Simulation summary

| Crystal | Symmetry | System | experimental value | Method | Remark | Result |
|---|---|---|---|---|---|---|
| ordered Ba0.125Sr0.875TiO3 | Pm-3m | neutral O monovacancy (site 1 of 2), 40 atoms per supercell | - | DFT (r2SCAN) | doubtful: the moment doesn't fit the electron count, so bands are partly filled on this k-mesh | calculated largest spacing between adjacent energy levels near the Fermi level 1.706 eV; calculated energy gap between occupied and unoccupied states 0.000 eV |
| CdSiP2 chalcopyrite | - | Mg-on-Cd substitution, 1/8 substitution | undoped CdSiP2 (I-42d): band gap = 2.2 eV | RS-DDH | - | calculated largest spacing between adjacent energy levels near the Fermi level 1.925 eV; calculated energy gap between occupied and unoccupied states 1.925 eV |
| orthorhombic CuGeO3 | Pmma | - | band gap = 3.5 eV (orthorhombic chain germanate, optical absorption) | HSE06+D3(BJ) | not the ground state | calculated largest spacing between adjacent energy levels near the Fermi level 3.392 eV; calculated energy gap between occupied and unoccupied states 3.392 eV; maximum local spin moment 0.751 μ_B |
| ordered AgSn0.5Si0.5Te2 | Fmm2 | neutral Te monovacancy (site 1 of 2), 32 atoms per supercell | - | DD-r2SCANH | - | calculated largest spacing between adjacent energy levels near the Fermi level 0.906 eV; calculated energy gap between occupied and unoccupied states 0.906 eV |
| ordered MgPb2S1.5Se1.5 | P1 | Sb-on-S substitution (site 2 of 3), 1/6 substitution | - | DFT-LDA | - | calculated largest spacing between adjacent energy levels near the Fermi level 0.326 eV; calculated energy gap between occupied and unoccupied states 0.000 eV |
| Ga2AlP2As | Pmm2 | - | - | HISS | - | calculated largest spacing between adjacent energy levels near the Fermi level 2.228 eV; calculated energy gap between occupied and unoccupied states 2.228 eV |
| WAlO4 | C2/m | - | - | optB88-vdW | - | calculated largest spacing between adjacent energy levels near the Fermi level 1.123 eV; calculated energy gap between occupied and unoccupied states 1.123 eV |
| MgRhF6 | R-3 | Bi substituting for Rh, 1 in 4 | - | HSEsol | - | calculated largest spacing between adjacent energy levels near the Fermi level 1.829 eV; maximum local spin moment 0.779 μ_B |
| ordered Mg0.5Hg0.5I | P63/mmc | - | - | DSH | - | calculated largest spacing between adjacent energy levels near the Fermi level 4.625 eV; calculated energy gap between occupied and unoccupied states 4.625 eV |
| tetradymite-type Bi2Se2Te | - | Br-on-Te substitution, 1/7 substitution | undoped Bi2Se2Te (alloy, R-3m): band gap = 0.25 eV (ARPES at 10-80 K) | r2SCAN+rVV10 | - | calculated largest spacing between adjacent energy levels near the Fermi level 0.903 eV; calculated energy gap between occupied and unoccupied states 0.000 eV |
| Sc2InN3 | P2/m | Hg-on-In substitution, 1/4 substitution | - | optB88-vdW | - | calculated largest spacing between adjacent energy levels near the Fermi level 0.430 eV; calculated energy gap between occupied and unoccupied states 0.000 eV |
| SnBiSbTe4 | - | neutral Sn-on-Sb antisite in a sheet, 28-atom cell | - | HISS | - | calculated largest spacing between adjacent energy levels near the Fermi level 0.774 eV; total magnetization of the cell 1 μ_B; maximum local spin moment 0.103 μ_B |